First-principles data

We ran r2SCAN+rVV10 on LiSi2P5 (C2/m) and found that its calculated band gap Eg is 1.43 eV.

We ran r2SCAN+rVV10 on TlOBr (R-3m) and found that its electron effective mass is 0.16 mₑ.

When Pb3I2Cl4 (P-3m1) is calculated with r2SCAN+rVV10, the formation energy per atom is -1.18 eV atom⁻¹.

We ran r2SCAN+rVV10 on zirconium(IV) bromide (P2/c) and found that its static εr is 6.5.

When zirconium chloride (P2/c) is calculated with r2SCAN+D4, the mass per unit volume is 2.74 g/cm^3 and the E_compound − E_competing phases is -445 meV per atom. In experiments on it, the density is 2.8 g/cm³ (specific gravity).

When CeCs2Br6 (Fm-3m) (element: Cs) is calculated with r2SCAN+rVV10, harmonic, the single-axis r.m.s. atomic displacement √⟨u²⟩ of Cs at T = 298 K (r2SCAN with van der Waals correction) is 0.188 angstrom.

We ran r²SCAN on LuCsF4 (Cmcm) (remark: without LO-TO splitting) and found that its highest Γ-point phonon frequency is 526 cm⁻¹.

When Mg7H12F2 (Cm) is calculated with an optimally tuned hybrid, the calculated band gap Eg is 8.04 eV.

When Mg3ZrN (P3m1) is calculated with r2SCAN+rVV10, the total magnetic moment per atom is 0.00 μ_B/atom.

When Zr2N2S (P-3m1) (gap: own, wavelength: 589, thickness: 500) is calculated with r²SCAN, the calculated absorption onset relative to the band gap is 1.40 eV, the calculated Kane parameter Ep for the transition across the lowest direct bandgap is 0.01 eV, the refractive index n (λ = 589 nm) is 3.25 and the 589 nm birefringence is 0.108.

We ran r²SCAN on Ba2BiScO6 (Fm-3m) and found that its total magnetic moment per atom is 0.00 μ_B/atom.

When CsCl-type MgLa is calculated with r²SCAN, the cell volume per atom is 31.5 A^3/atom. Experimentally, it has a volume of 31.17 Å³/atom (diffraction).

We ran anisotropic Eliashberg theory in r2SCAN on molybdenum triboride (R-3m) and found that its anisotropic Migdal–Eliashberg critical temperature Tc calculated with r²SCAN is 0.0 K.

We ran r²SCAN on gadolinium trihydroxide (P63/m) and found that its mass per unit volume is 5.51 g/cm^3, its E_compound − E_competing phases is -28 meV per atom and its energy of cohesion is 4.86 eV atom⁻¹. As measured, Gd(OH)3 (P63/m) has a density of 5.56 g/cm³.

When Bi2Ca4Te3Cl2 (P-3m1) is calculated with optB86b-vdW, the total magnetic moment per atom is 0.00 μ_B/atom.

When sodium hexafluorobismuthate (Fm-3m) is calculated with r²SCAN, the formation energy per atom is -2.33 eV atom⁻¹.

When CuLu2LiTe4 (P21/m) is calculated with r2SCAN+rVV10, the calculated band gap Eg is 0.94 eV.

We ran a calculation of effective masses (r2SCAN on HSE06's structure, without spin-orbit coupling) on SrBaO2 (I41/amd) and found that its average hole effective mass (r2SCAN) is 1.02 mₑ, its DOS effective mass of electrons mde is 0.83 mₑ, its minimum directional electron effective mass is 0.49 mₑ, its heaviest principal electron mass is 0.66 mₑ, its splitting between the lowest and next conduction bands at the conduction band minimum is 1.30 eV and its hole density-of-states effective mass is 5.57 mₑ.

We ran r²SCAN on BiLiTe2 (Fdd2) and found that its total magnetic moment per atom is 0.00 μ_B/atom.

We ran PBEsol on Ni3MgSi7 (R-3c) and found that its mass per unit volume is 4.56 g/cm^3 and its DOS at EF is 0.38 per eV per atom.

We ran r²SCAN on AlNaSe2 (I4/mcm) and found that its mass per unit volume is 3.74 g/cm^3, its E_compound − E_competing phases is 24 meV per atom and its energy of cohesion is 3.64 eV atom⁻¹.

We ran r²SCAN on ZnCdS2 (P-4m2) and found that its mass per unit volume is 4.50 g/cm^3, its E_compound − E_competing phases is 20 meV per atom and its energy of cohesion is 2.99 eV atom⁻¹.

When TaAgS2 (P-6m2) is calculated with PBEsol, the Allen–Dynes logarithmic average frequency is 4.0 meV, the λL (clean limit) is 119 nm, the superconducting coherence length in the clean limit is 480 nm, the superconducting gap anisotropy on the Fermi surface is 169 % and the twice the first moment of the Eliashberg function α²F(ω) is 91 meV².

When Al4Zr2C5 (R-3m) is calculated with r²SCAN, the cell volume per atom is 12.0 A^3/atom. In experiments on Al4Zr2C5 (R3m), the volume is 11.86 Å³/atom (diffraction).